magnesium zinc oxide Mg$_3$Zn$_4$O$_7$ (R3m), neutral O-site vacancy (site 1 of 7), 42-atom supercell by PBE => computed largest energy gap near the Fermi level 0.875 eV, computed occupied-unoccupied gap 0.875 eV
potassium mercury phosphide K$_4$HgP$_2$ (R-3m) by HSE06@PBE => computed largest energy gap near the Fermi level 1.622 eV, computed occupied-unoccupied gap 1.622 eV
scandium oxysulphide (P6$_3$/mmc) by HSE06 => computed largest energy gap near the Fermi level 3.259 eV, computed occupied-unoccupied gap 3.259 eV
ordered Ge$_{0.75}$Si$_{0.25}$O$_2$ (Pmmm) by r2SCAN => computed largest energy gap near the Fermi level 3.087 eV, computed occupied-unoccupied gap 3.087 eV
K2NiF4-type Rb2MgF4 (I4/mmm) by PBE => computed largest energy gap near the Fermi level 6.532 eV, computed occupied-unoccupied gap 6.532 eV
ordered Ge$_{0.25}$Si$_{0.75}$O$_2$ (C2/m), N on the O site (site 2 of 3), 12.5% N substitution by PBE => computed largest energy gap near the Fermi level 2.204 eV, computed occupied-unoccupied gap 0.634 eV
niobium(IV) chloride (C2/m), Te on the Cl site (site 1 of 3), 1 in every 24 substituted by HSE06@PBE (remark: doubtful) => computed largest energy gap near the Fermi level 1.039 eV
ordered Mg$_{0.25}$Zn$_{0.75}$O (I-42m), neutral O-site vacancy, +2.4% biaxial strain in the (001) plane, 32-atom supercell by HSE06@PBE => computed largest energy gap near the Fermi level 2.401 eV, computed occupied-unoccupied gap 2.401 eV; vs experimental value: Mg0.25Zn0.75O (alloy, wurtzite, P63mc): band gap 3.8 eV (film, 300 K, optical absorption)
indium scandium zinc oxide InScZnO$_4$ (R3m) by rev-vdW-DF2 => computed largest energy gap near the Fermi level 1.854 eV, computed occupied-unoccupied gap 1.854 eV
SnGeSiN$_4$ (P2$_1$/m) by HSE06 => computed largest energy gap near the Fermi level 3.379 eV, computed occupied-unoccupied gap 3.379 eV
indium gallium aluminum phosphide InGaAlP$_3$ (Cm), neutral In-on-P antisite defect (next to 2 Al, 1 Ga and 1 In), biaxially strained by +1.6% in the (100) plane (ordered-cell indices), supercell of 36 atoms by HSE06 (remark: doubtful) => computed largest energy gap near the Fermi level 0.614 eV, total magnetization of the cell 1.999 μB
magnesium tin selenide Mg$_2$SnSe$_3$ (Immm) by LDA => computed largest energy gap near the Fermi level 0.757 eV, computed occupied-unoccupied gap 0.757 eV
ordered MoS$_{1.75}$Se$_{0.25}$ (Pm) by GFN1-xTB (tight binding) (remark: doubtful: it relaxed to a cell whose proportions differ from the given one's by over 8%) => computed largest energy gap near the Fermi level 0.898 eV, computed occupied-unoccupied gap 0.898 eV
ordered Sn$_{0.2}$Si$_{0.3}$Ge$_{0.5}$ (C2), neutral Ge interstitial, 30-atom supercell by HSE06 => computed largest energy gap near the Fermi level 0.805 eV
tetragonal PbTiO3 (P4mm), Sb substituting for Pb, 25% Sb by HSEsol => computed largest energy gap near the Fermi level 2.474 eV, computed occupied-unoccupied gap 0.524 eV, total magnetization of the cell 0.998 μB, maximum spin magnetic moment on a single atom 0.264 μB
germanium(IV) oxide (P4$_3$2$_1$2), neutral Ge-site vacancy, 24-atom supercell by HSE06@PBE (remark: doubtful) => computed largest energy gap near the Fermi level 2.352 eV; vs experimental value: undoped GeO2 (rutile, P42/mnm): band gap 4.6 eV
Ag2PbSnSe4 (I-4), Si substituting for Sn, 1 in 4 by PBE => computed largest energy gap near the Fermi level 0.545 eV, computed occupied-unoccupied gap 0.545 eV
behierite (BTaO$_4$) by PBE => computed largest energy gap near the Fermi level 3.480 eV, computed occupied-unoccupied gap 3.480 eV
ordered Ga$_{0.4}$Al$_{0.6}$P (Cm), neutral P-site vacancy (site 4 of 5), 30-atom supercell by LDA (remark: doubtful: the moment doesn't fit the electron count, so bands are partly filled on this k-mesh) => computed largest energy gap near the Fermi level 1.140 eV, computed occupied-unoccupied gap 0.000 eV
ScCdInO4 (R3m) by PBEsol => computed largest energy gap near the Fermi level 1.322 eV, computed occupied-unoccupied gap 1.322 eV
Sn$_3$S$_5$Se (Cm) by LDA => computed largest energy gap near the Fermi level 0.873 eV, computed occupied-unoccupied gap 0.873 eV
RbBF4 (Cmcm), neutral Rb vacancy, 36-atom cell by PBEsol => computed largest energy gap near the Fermi level 7.750 eV, computed occupied-unoccupied gap 0.000 eV
ordered W$_{0.5}$Mo$_{0.5}$STe, vanadium on the Mo site in a sheet, 25% V-doped, at an in-plane biaxial strain of +2.4% by optB86b-vdW => computed largest energy gap near the Fermi level 0.879 eV, computed occupied-unoccupied gap 0.000 eV
LiNbO2 (P63/mmc), N substituting for O, 1 in 16 by r2SCAN => computed largest energy gap near the Fermi level 1.407 eV, computed occupied-unoccupied gap 0.000 eV
scandium aluminum gallium oxide ScAl$_2$GaO$_6$ (R3), neutral Sc-on-Ga antisite defect, 40-atom supercell by HSEsol => computed largest energy gap near the Fermi level 6.492 eV, computed occupied-unoccupied gap 6.492 eV
Mg2GeSiO6 (R3) by RPBE => computed largest energy gap near the Fermi level 4.590 eV, computed occupied-unoccupied gap 4.590 eV
ordered Cd$_{0.5}$Zn$_{0.5}$S$_{0.5}$Se$_{0.5}$ (P3m1) by PBEsol => computed largest energy gap near the Fermi level 0.576 eV, computed occupied-unoccupied gap 0.576 eV; vs experimental value: Cd0.5Zn0.5S0.5Se0.5 (wurtzite, P63mc): band gap 2.45 eV (film, 300 K, optical transmission)
ordered Ga$_{0.8}$Al$_{0.2}$P$_{0.4}$As$_{0.6}$ (Cm) by HSE06@PBE => computed largest energy gap near the Fermi level 1.823 eV, computed occupied-unoccupied gap 1.823 eV
zinc telluride, neutral interstitial O, 32-atom supercell by HSE06@PBE => computed largest energy gap near the Fermi level 2.036 eV, computed occupied-unoccupied gap 2.036 eV; vs experimental value: undoped ZnTe (zinc blende, F-43m): band gap 2.25 eV
NaZnAs (P4/nmm), under +2.25% of biaxial strain in the (001) plane by r2SCAN => computed largest energy gap near the Fermi level 0.706 eV, computed occupied-unoccupied gap 0.706 eV
BaSrTi2O6 (P4/mmm), neutral O vacancy (site 1 of 3), 30-atom cell by PBE (remark: doubtful: the moment doesn't fit the electron count, so bands are partly filled on this k-mesh) => computed largest energy gap near the Fermi level 1.973 eV, computed occupied-unoccupied gap 0.000 eV; vs experimental value: Ba0.5Sr0.5TiO3 (alloy, Pm-3m): optical gap 3.96 eV (film)
ordered HfSn$_{0.25}$Ge$_{0.25}$Si$_{0.5}$O$_4$ (P-4m2), neutral O-site vacancy (site 3 of 4), 24-atom supercell by PBE => computed largest energy gap near the Fermi level 2.165 eV, computed occupied-unoccupied gap 2.165 eV